First-principles data

According to PET-OMat-S+D3(BJ) (machine-learned potential), rhombohedral Cu3SbS3 (space group R3c, #161) has an enthalpy of formation of -0.23 eV per atom. In experiments on Cu3SbS3 (P21/c), the formation enthalpy is -189.3 kJ/mol, or -0.2803 eV/atom (powder, 298 K, EMF with solid electrolyte).